{"formula": "AlWNbC", "sg": "P-3m1, No. 164", "xc": "DFT-r2SCAN", "lattice constant a [Å]": 3.058, "lattice constant c [Å]": 13.68}
{"formula": "In2Te5(II)", "sg": "C2/c", "case": "sheet, 1 layer", "xc": "PET-MAD-S 1.6+D3(BJ) (machine-learned potential)", "cleavage energy [J/m2]": 0.3}
{"formula": "Al3NiCo3", "sg": "R3m, No. 160", "xc": "DFT-PBEsol", "formation energy [eV/atom]": -0.1}
{"formula": "MoFeSr2O6", "sg": "I4/m, No. 87", "xc": "MACE-MPA-0 (machine-learned potential)", "volume [Å³/atom]": 13, "experiment": "MoFeSr2O6 (I4/mmm): volume = 12.28 Å³/atom (diffraction)"}